Computed values

LDA gives GaAl2N3 [P-3m1] (+2.4% biaxial strain in the (10-10) plane) a cell volume per atom of 8.8 A^3/atom.

PBEsol predicts that ordered Hf0.25Zr0.25Ti0.5S2 [P422, no. 89] has a unit-cell parameter a of 6.185 Å, a unit-cell edge length c of 5.939 Å, a volumetric mass density of 4.545 g/cc and a mean NN distance of 2.376 Å.

rev-vdW-DF2 predicts that MoTeO6 [Pmn2_1, no. 31] (-2% biaxial strain in the (010) plane) (remark: doubtful) has an average DOS within approximately ±0.4 eV of the Fermi level of 0.164 states/eV per atom.

PBE gives Sr2NbTiO6 [P4/mmm, no. 123] (+4.5% biaxial strain in the (100) plane) an average DOS within approximately ±0.2 eV of the Fermi level of 0.211 states/eV per atom.

r2SCAN gives WMoC2 [Pmm2] (+1.6% uniaxial strain along [010]) a maximum first-shell W–neighbour separation r_max of 2.207 Å and a mean strain normal to the load axis of -0.349 %.

PBE gives ordered Nb0.5Ta0.5O2 [I-4m2, no. 119] a volumetric mass density of 7.783 g/cc, a mean NN distance of 2.019 Å, a unit-cell parameter a of 4.036 Å, a unit-cell edge length c of 8.849 Å and an average nearest-neighbor distance at the 6-coordinate Ta site of 2.061 Å.

HSE06 gives HgS [P6_3mc, no. 186] (started as P63mc (form 1)) a calculated electronic band gap of 0.43 eV. In experiments on HgS (α, P3121), the band gap is 2.03 eV (direct).

PBE gives PtNiSi2 [Pmn2_1, no. 31] (+1.6% biaxial strain in the (100) plane) a maximum first-shell Ni–neighbour separation r_max of 2.854 Å and an out-of-plane strain normal to (100) of -2.062 %.

PET-OMAD-S (machine-learned potential) predicts that MoSeTe [P3m1, no. 156] (P3m1 order with 7% unlike pairs) (remark: doubtful: it includes the strain energy of another functional's geometry) has an E − E(P-6m2 ordering) of -1.066 meV atom⁻¹.

r2SCAN predicts that ordered Hg0.875Zn0.125Se0.375Te0.625 [R3m, no. 160] (+2.25% biaxial strain in the (0001) plane) has a cell volume per atom of 33.3 A^3/atom.

PBE predicts that ordered Ta0.5Nb0.5Bi [Imm2, no. 44] has a bulk modulus B0 of 112 GPa.

PET-OMat-S+D3(BJ) (machine-learned potential) gives SnSSe [C2/m, no. 12] (-2.25% uniaxial strain along [010], other dimensions held) a strain energy of 4.421 meV atom⁻¹ and a uniaxial tensile stress (negative in compression) of -2.707 GPa.

vdW-DF-cx predicts that Re2FeCu [Pmm2] (-2.4% uniaxial strain along [001]) has a magnetic moment of 0.34 μB per atom.

PBEsol gives InBN2 [R3m, no. 160] an average electron effective mass of 0.17 m0.

HSE06@PBE predicts that ordered Cs0.5Rb0.5SrCl3 [Amm2, no. 38] (+1% biaxial strain in the (001) plane, other dimensions held) has a calculated lowest direct band-gap energy E_dir of 6.550 eV.

r2SCAN+rVV10 predicts that ZrS2 [P-3m1] has a calculated lowest direct band-gap energy E_dir of 1.807 eV.

HSE06@PBE gives K2SbNbO6 [Pmm2, no. 25] a calculated lowest direct band-gap energy E_dir of 3.166 eV.

HSE06@PBE gives HfZrSnSe6 [P3m1, no. 156] a calculated lowest direct band-gap energy E_dir of 1.693 eV.

PBE predicts that CrP [F-43m, no. 216] has an average DOS within approximately ±0.2 eV of the Fermi level of 0.581 states/eV per atom, an average Fermi velocity of 4.015 10⁵ m/s, a spin polarization around the Fermi energy of -3.37 %, a largest on-site spin moment of 2.402 μB and a ΔE (vs. Pnma phase) of 606.4 meV atom⁻¹.

MACE-MPA-0 (machine-learned potential) predicts that 27R-SiC (+4.5% uniaxial strain along [0001]) has a cell volume per atom of 11.0 A^3/atom. Experiment gives unstrained SiC (27-layer polytype, R3m) a volume of 10.34 Å³/atom (diffraction).

PBEsol predicts that HfO2 [Pbcn, no. 60] has a calculated electronic band gap of 4.71 eV. Experimentally, HfO2 (monoclinic, P21/c) has a band gap of 6.0 eV (approximate).

rev-vdW-DF2 gives Zr3SSe5 [P3m1, no. 156] a cell volume per atom of 24.7 A^3/atom.

PET-OMat-S (machine-learned potential) predicts that LaSbTi2O6 [R3, no. 146] has a bulk modulus B0 of 102 GPa.

r2SCAN gives Cs4BaBr6 [R-3c, no. 167] (remark: doubtful) a hole eff. mass (directional harmonic avg.) of 2.409 m0.

PBEsol predicts that Cu2TlSe2 [I4/mmm, no. 139] (+3% uniaxial strain along [100]) has a cell volume per atom of 20.4 A^3/atom.

PBEsol predicts that TiNbSi4 [F222, no. 22] (-1.5% uniaxial strain along [001]) has a cell volume per atom of 14.0 A^3/atom.

SevenNet-0 (machine-learned potential) predicts that ordered PbHf0.5Ti0.5O3 [Amm2, no. 38] (remark: without LO-TO splitting) has a top zone-centre optical mode of 766 cm-1.

PET-MAD-S 1.6 (machine-learned potential) gives Mg2ZnN2 [I4/mmm, no. 139] an enthalpy of formation of -0.66 eV/atom.

LDA predicts that In3P2As [P3m1, no. 156] has an enthalpy of formation of -0.22 eV/atom.

PET-OMat-S+D3(BJ) (machine-learned potential) predicts that ordered NaBiS1.5Se0.5 [Imm2, no. 44] (-1.6% uniaxial strain along [001]) has a cell volume per atom of 23.2 A^3/atom.

PBEsol gives WMo [Cmme] (-1.6% biaxial strain in the (001) plane) a cell volume per atom of 15.2 A^3/atom.

PBE+D3(BJ) gives VSnS4 [P3m1] (-2.25% biaxial strain in the (0001) plane) a unit-cell parameter a of 3.392 Å, a unit-cell edge length c of 11.57 Å, a volumetric mass density of 4.290 g/cc, a mean NN distance of 2.450 Å, a shortest center-to-vertex distance in the S coordination polyhedron of 2.386 Å and a maximum first-shell S–neighbour separation r_max of 2.513 Å.